Relaxed structures from a DFT study of Cu on Zr's site in ZrO2 (P21/c)

They can include metastable forms and reference structures, such as a clean host or a free molecule. Learned potentials proposed many of the starting structures, and made any amorphous part.

A periodic cell (CuO48Zr23, charge +1, net moment 2 μB), relaxed in DD-RSH-CAM with forces of up to 0.19 eV/Å left:
72
Lattice="6.0144 -5.2253 -5.2696 6.0144 5.2253 -5.2696 3.4302 0 10.5104" pbc="T T T"
O 8.563 0.974 -7.116
Zr 10.292 -0.231 -6.864
Zr 7.381 -2.773 -6.396
Zr 7.358 2.433 -6.346
O 9.064 -1.658 -6.052
O 10.926 1.272 -5.374
O 6.184 3.965 -5.172
O 11.408 -1.278 -5.142
O 6.201 -1.247 -5.135
O 8.079 -3.401 -4.508
O 8.116 1.812 -4.391
Cu 6.818 -4.847 -4.322
Zr 9.94 2.623 -4.254
Zr 9.787 -2.395 -4.189
Zr 12.122 0.139 -3.766
Zr 6.924 0.221 -3.735
O 8.66 -0.853 -3.445
O 5.374 1.295 -2.774
O 10.573 1.251 -2.771
O 5.374 -3.801 -2.661
O 10.964 -1.389 -2.512
O 5.83 -1.288 -2.525
O 5.689 3.75 -2.439
O 7.853 -4.457 -1.87
O 2.575 0.943 -1.858
O 12.91 0.92 -1.949
O 7.7 0.875 -1.83
Zr 9.4 -0.248 -1.556
Zr 14.57 -0.241 -1.577
Zr 4.246 -0.201 -1.53
Zr 6.417 -2.74 -1.141
Zr 6.496 2.38 -1.12
O 8.225 -1.826 -0.891
O 8.267 3.514 -0.814
O 3.008 -1.583 -0.582
O 4.952 1.252 -0.129
O 10.117 1.25 -0.148
O 5.428 -1.328 0.064
O 10.483 -1.297 0.128
O 7.291 -3.631 0.619
O 12.458 1.639 0.716
O 7.279 1.69 0.774
Zr 8.941 -2.429 1.069
Zr 8.988 2.786 1.092
Zr 6.076 0.239 1.5
Zr 11.2 0.213 1.529
O 7.714 -0.981 1.828
O 12.881 -0.914 1.839
O 7.792 4.261 1.835
O 9.698 -3.882 2.429
O 1.93 -0.096 2.455
O 4.476 1.268 2.501
O 9.637 1.331 2.476
O 4.75 -1.417 2.636
O 10.064 -1.317 2.748
O 10.119 3.87 2.743
O 6.812 0.884 3.372
Zr 8.527 -0.228 3.731
Zr 3.621 -0.294 3.907
Zr 5.701 -2.927 4.162
Zr 5.671 2.404 4.156
O 7.288 -1.676 4.489
O 7.308 3.547 4.475
O 9.157 -3.867 4.971
O 4.146 1.236 5.149
O 9.277 1.283 5.102
O 4.598 -1.308 5.403
O 6.465 1.675 6.015
Zr 8.133 -2.42 6.366
Zr 8.135 2.863 6.372
Zr 5.271 0.238 6.817
O 6.888 -0.993 7.189

A periodic cell (CuO48Zr23, charge -1), relaxed in DD-RSH-CAM with forces of up to 0.10 eV/Å left:
72
Lattice="6.0144 -5.2253 -5.2696 6.0144 5.2253 -5.2696 3.4302 0 10.5104" pbc="T T T"
O 8.503 0.861 -7.104
Zr 10.314 -0.18 -6.835
Zr 7.407 -2.794 -6.395
Zr 7.361 2.36 -6.381
O 9.059 -1.693 -6.033
O 10.938 1.279 -5.335
O 6.233 -1.312 -5.132
O 11.395 -1.249 -5.102
O 6.293 3.934 -5.111
O 8.155 -3.524 -4.5
O 8.123 1.716 -4.479
Zr 9.847 -2.37 -4.169
Zr 9.809 2.857 -4.188
Zr 4.694 -2.435 -4.094
Zr 4.694 2.858 -4.103
Zr 6.928 0.202 -3.746
Zr 12.066 0.251 -3.727
O 8.641 -0.907 -3.41
O 5.365 1.278 -2.791
O 10.522 1.362 -2.747
O 5.164 -3.776 -2.623
O 5.839 -1.319 -2.514
O 10.962 -1.329 -2.485
O 5.647 3.737 -2.416
O 7.691 0.904 -1.868
O 2.549 0.891 -1.847
O 12.857 0.899 -1.833
O 7.687 -4.265 -1.692
Zr 14.547 -0.246 -1.57
Zr 4.262 -0.226 -1.545
Zr 9.387 -0.221 -1.527
Zr 6.469 -2.856 -1.123
Zr 6.483 2.385 -1.118
O 3.051 -1.732 -0.818
O 8.192 -1.678 -0.768
O 8.208 3.495 -0.838
O 4.937 1.28 -0.144
O 10.081 1.277 -0.141
O 10.527 -1.265 0.127
O 5.351 -1.242 0.116
O 7.225 -3.46 0.846
Cu 1.25 0.149 0.787
O 7.254 1.719 0.789
O 12.409 1.707 0.762
Zr 8.943 -2.385 1.087
Zr 8.965 2.839 1.069
Zr 6.047 0.227 1.523
Zr 11.21 0.228 1.512
O 2.584 -0.747 1.667
O 12.892 -0.9 1.816
O 7.775 4.335 1.827
O 7.753 -0.887 1.85
O 9.671 -3.878 2.471
O 4.515 1.375 2.492
O 9.638 1.35 2.472
O 4.866 -1.331 2.719
O 10.073 -1.338 2.749
O 10.094 3.876 2.746
O 6.813 0.89 3.424
Zr 8.515 -0.237 3.733
Zr 3.258 -0.142 3.666
Zr 5.613 -2.809 4.155
Zr 5.639 2.391 4.172
O 7.347 -1.742 4.458
O 7.379 3.503 4.482
O 9.397 -4.073 5.127
O 4.083 1.275 5.117
O 9.238 1.253 5.11
O 4.514 -1.27 5.389
O 6.407 1.715 6.052
Zr 5.206 0.217 6.768
O 6.918 -0.925 7.094

A periodic cell (CuO48Zr23, charge -1), relaxed in DD-RSH-CAM with forces of up to 0.11 eV/Å left:
72
Lattice="6.0144 -5.2253 -5.2696 6.0144 5.2253 -5.2696 3.4302 0 10.5104" pbc="T T T"
O 8.507 0.868 -7.116
Zr 10.293 -0.188 -6.847
Zr 7.344 2.376 -6.371
O 9.06 -1.701 -6.023
O 10.964 1.268 -5.363
O 6.205 3.859 -5.173
O 6.27 -1.331 -5.129
O 11.433 -1.234 -5.121
O 8.212 -3.557 -4.467
O 8.126 1.685 -4.494
Zr 9.958 -2.3 -4.166
Zr 9.812 2.854 -4.171
Zr 4.706 -2.455 -4.12
Zr 6.923 0.198 -3.753
Zr 12.1 0.276 -3.729
O 8.626 -0.964 -3.409
O 5.368 1.273 -2.786
O 10.524 1.365 -2.759
O 5.196 -3.809 -2.66
O 5.834 -1.338 -2.521
O 10.975 -1.304 -2.502
O 5.665 3.752 -2.443
O 7.708 0.913 -1.886
O 12.863 0.936 -1.854
O 7.735 -4.218 -1.812
O 2.534 0.9 -1.778
Zr 4.247 -0.236 -1.543
Zr 9.391 -0.216 -1.53
Zr 14.554 -0.227 -1.533
Zr 6.48 -2.868 -1.147
Zr 6.49 2.382 -1.138
O 3.042 -1.736 -0.8
O 8.185 -1.657 -0.771
O 8.188 3.523 -0.804
O 4.919 1.301 -0.143
O 10.079 1.284 -0.147
O 10.521 -1.257 0.115
O 5.346 -1.237 0.114
O 7.262 -3.483 0.791
O 7.25 1.716 0.774
O 12.406 1.716 0.76
Zr 8.955 -2.377 1.063
Cu 1.105 0.038 1.066
Zr 8.952 2.851 1.085
Zr 6.05 0.221 1.52
Zr 11.212 0.244 1.508
O 2.625 -0.893 1.799
O 7.755 -0.891 1.844
O 12.881 -0.904 1.815
O 7.774 4.341 1.846
O 9.682 -3.864 2.458
O 4.538 1.393 2.481
O 9.637 1.362 2.475
O 10.071 -1.331 2.735
O 10.093 3.898 2.747
O 4.942 -1.317 2.751
O 6.832 0.909 3.413
Zr 3.28 -0.176 3.664
Zr 8.506 -0.229 3.729
Zr 10.768 -2.781 4.079
Zr 5.619 -2.8 4.155
Zr 5.635 2.39 4.169
O 7.34 -1.707 4.477
O 7.317 3.533 4.481
O 9.293 -3.968 5.089
O 9.227 1.216 5.113
O 4.082 1.281 5.113
O 4.504 -1.267 5.4
O 6.398 1.701 6.05
Zr 8.106 2.849 6.385
Zr 5.202 0.203 6.778
O 6.908 -0.916 7.109

A periodic cell (CuO48Zr23, charge -3), relaxed in DD-RSH-CAM with forces of up to 0.15 eV/Å left:
72
Lattice="6.0144 -5.2253 -5.2696 6.0144 5.2253 -5.2696 3.4302 0 10.5104" pbc="T T T"
O 8.506 0.876 -7.114
Zr 10.3 -0.194 -6.846
Zr 7.331 2.408 -6.366
Zr 7.375 -2.855 -6.331
O 9.066 -1.671 -6.084
O 10.975 1.231 -5.36
O 6.157 3.857 -5.263
O 6.241 -1.262 -5.131
O 11.404 -1.275 -5.112
O 8.121 -3.377 -4.514
O 8.114 1.706 -4.504
Zr 9.778 -2.387 -4.197
Zr 9.842 2.826 -4.171
Zr 4.742 -2.481 -4.145
Zr 6.916 0.218 -3.752
Zr 12.063 0.221 -3.733
O 8.648 -0.856 -3.413
O 5.362 1.279 -2.798
O 10.505 1.352 -2.757
O 5.194 -3.79 -2.634
O 5.859 -1.334 -2.518
O 10.942 -1.328 -2.482
O 5.657 3.742 -2.44
O 2.558 0.888 -1.861
O 7.692 0.927 -1.855
O 12.82 0.9 -1.851
O 7.755 -4.265 -1.692
Zr 4.255 -0.252 -1.559
Zr 9.383 -0.213 -1.524
Zr 14.561 -0.204 -1.534
Zr 6.497 -2.887 -1.14
Zr 6.461 2.389 -1.108
O 3.047 -1.728 -0.798
O 8.194 -1.678 -0.776
O 8.162 3.516 -0.757
O 4.933 1.259 -0.158
O 10.074 1.288 -0.139
O 5.364 -1.265 0.11
O 10.512 -1.252 0.135
O 7.24 -3.478 0.84
O 7.255 1.707 0.798
O 12.39 1.732 0.777
Zr 8.964 -2.392 1.093
Zr 8.952 2.849 1.085
Cu 1.173 0.041 1.2
Zr 6.05 0.207 1.528
Zr 11.209 0.24 1.524
O 7.784 -0.879 1.834
O 12.899 -0.871 1.786
O 2.743 -1.017 1.927
O 7.761 4.33 1.852
O 9.681 -3.902 2.439
O 4.516 1.347 2.474
O 9.633 1.364 2.486
O 10.111 3.897 2.704
O 5.069 -1.339 2.76
O 10.074 -1.348 2.755
O 6.837 0.918 3.41
Zr 3.311 -0.215 3.689
Zr 8.53 -0.237 3.735
Zr 5.632 2.396 4.15
Zr 5.642 -2.813 4.153
O 7.322 -1.685 4.472
O 7.27 3.56 4.467
O 9.098 -3.843 4.975
O 9.22 1.242 5.106
O 4.109 1.293 5.128
O 4.489 -1.259 5.368
O 6.426 1.714 6.036
Zr 8.122 2.876 6.351
Zr 5.227 0.217 6.763
O 6.929 -0.926 7.09
